{"compound": "W2N (tungsten nitride)", "space_group": "P-3m1", "system": "keeping the Ta2N lattice", "method": "DFT (PBE)", "electronic density of states near the Fermi level (within about 0.2 eV) [states/eV per atom]": 0.793, "Fermi velocity averaged over the Fermi surface [10⁵ m/s]": 5.588}
{"compound": "Nb2Cd3P4", "space_group": "P-43m", "method": "DFT-LDA", "remark": "doubtful: it includes the strain energy of another functional's geometry", "formation enthalpy [eV atom⁻¹]": 0.0}
{"compound": "TiCrC2 (titanium chromium carbide)", "space_group": "R-3m", "system": "-3.6% strain applied along the [0001] axis", "method": "DFT (PBEsol)", "electronic density of states near the Fermi level (within about 0.2 eV) [states/eV per atom]": 0.572, "Fermi velocity averaged over the Fermi surface [10⁵ m/s]": 2.733, "energy relative to the unstrained structure [meV atom⁻¹]": 18.24, "σ_uniaxial (tensile > 0) [GPa]": -17.63}
{"compound": "PdNi2 intermetallic", "space_group": "I4/mmm", "method": "DFT (PBEsol)", "theoretical density [g/cc]": 10.42, "mean nearest-neighbour distance [Å]": 2.477, "lattice parameter a [Å]": 2.615, "cell length c [Å]": 10.43, "mean distance d_avg of the 12 nearest atoms from the Pd site [Å]": 2.606}
{"compound": "ordered MgS0.5Te0.5", "space_group": "P-4m2", "method": "LDA+U", "softest optical mode frequency at q = 0 (negative if unstable) [cm⁻¹]": 84.32}
{"compound": "Na2H2BiI", "space_group": "Pm", "method": "DFT (PBEsol)", "formation enthalpy [eV atom⁻¹]": -0.5}
{"compound": "tetragonal TlSe", "space_group": "I4/mcm", "observed": "Debye temperature = 180 K (tetragonal)", "method": "PET-OMat-S (machine-learned potential)", "elastic constant C44 [GPa]": 4.89, "Poisson's ratio (Voigt–Reuss–Hill average)": 0.330, "longitudinal wave velocity of the polycrystalline aggregate [km/s]": 1.978, "polycrystalline shear wave velocity [km/s]": 0.996, "θD from the mean sound velocity [K]": 106.5}
{"compound": "RuCoSi4", "space_group": "R-3m", "method": "WC", "electronic density of states near the Fermi level (within about 0.2 eV) [states/eV per atom]": 0.345}
{"compound": "Mo", "space_group": "Im-3m", "observed": "C44 = 109.2 GPa (single crystal, 273 K)", "method": "AM05", "elastic constant C44 [GPa]": 110.4}
{"compound": "Ta2MoHg", "space_group": "Fm-3m", "system": "at 12 GPa", "method": "DFT (PBEsol)", "mean atomic volume [Å³ per atom]": 17}
{"compound": "CaSrPCl", "space_group": "P4/mmm", "method": "DFT (PBEsol)", "mean atomic volume [Å³ per atom]": 26}
{"compound": "HfZrO4", "space_group": "P21/c", "method": "vdW-DF-cx", "calculated energy gap [eV]": 3.7}
{"compound": "FeSi-type RuSi", "space_group": "P213", "system": "+1.5% biaxial strain in the (001) plane", "observed": "unstrained RuSi (P213): band gap = 0.26 eV (electrical transport)", "method": "GW (G₀W₀@PBE)", "remark": "doubtful: the step to a band edge, which was taken from another method's bands, may not hold here", "calculated lowest direct band-gap energy E_dir [eV]": 0.388}
{"compound": "TaV3O8 (tantalum vanadium oxide)", "space_group": "Cmmm", "method": "DFT (PBE)", "magnetic moment [μB/atom]": 0.3}
{"compound": "CuSc2SiN4", "space_group": "P-6m2", "method": "DFT (PBEsol)", "electronic density of states near the Fermi level (within about 0.2 eV) [states/eV per atom]": 0.473}
{"compound": "IrPdNi2Si4 (iridium palladium nickel silicide)", "space_group": "Pm", "method": "DFT (PBEsol)", "mean distance d_avg of the 10 nearest atoms from the Ir site [Å]": 2.555}